Simulation summary

Task: estimate the HSE06@PBE result for a (11-20)-oriented film of yttrium orthoaluminate (thickness t ≈ 8 Å (ordered-cell indices), Se substitution at the outermost O sites).
Answer: ionization potential 7.62 eV

Q: What does DFT (PBEsol) give for a (110)-oriented film of gallium antimonide (thickness ≈ 11 Å, Bi substituted for the outermost Sb)?
A: The ionization potential is 4.18 eV.

Task: estimate the SCAN result for the (001) surface of rock-salt BaO [Fm-3m] (5.5 Å film).
Answer: ionization potential 3.06 eV
When BaO (Fm-3m) is measured, the ionisation energy is 5 eV (photoemission threshold).

Task: estimate the DFT-LDA result for the (100) surface of In2O3 [C2/m] (12.9 Å film).
Answer: ionization potential 6.75 eV
Measurements on In2O3 (Ia-3) find an ionisation energy of 8.15 eV.

Q: What does DFT (PBEsol) give for the (110) surface plane of 3C-silicon carbide [F-43m] (d_slab = 4.6 Å, hydrogen termination)?
A: The ionization potential is 5.23 eV.

Q: What does DFT (PBEsol) give for the (110) surface plane of rock salt cesium chloride (17.5-Å-thick slab)?
A: The ionization potential is 5.48 eV.
When CsCl (Pm-3m) is measured, the ionisation energy is 7.71 eV (photoelectric threshold).

Task: estimate the r2SCAN meta-GGA result for a (001)-oriented film of table salt (thickness ≈ 14 Å, Ag substituted for the outermost Na).
Answer: ionization potential 5.97 eV

Task: estimate the DFT (PBEsol) result for the (100) surface plane of rutile titania [P4_2/mnm] (6.9-Å-thick slab).
Answer: ionization potential 7.81 eV
In the lab, TiO2 (P42/mnm) shows an ionisation energy of 7.57 eV (single crystal, (001) face, UPS work function plus XPS valence-band edge).

Task: estimate the HSE06@PBE result for the (11-20) surface plane of ordered In0.5Al0.5P0.5Sb0.5 [R3m] (6.4-Å-thick slab).
Answer: ionization potential 5.43 eV

Task: estimate the HSE06@PBE result for the (110) surface plane of rock salt cesium iodide (5.4-Å-thick slab).
Answer: ionization potential 6.05 eV
Experimentally, CsI (Pm-3m) has an ionisation energy of 6.4 eV (photoemission threshold).

Task: estimate the HSE06@PBE result for the (100) surface plane of t-hafnia (5.4-Å-thick slab).
Answer: ionization potential 6.01 eV

Q: What does PW91 give for the (11-20) surface of GeSi5 [P3m1] (7.8 Å film, hydrogen-capped)?
A: The ionization potential is 4.78 eV.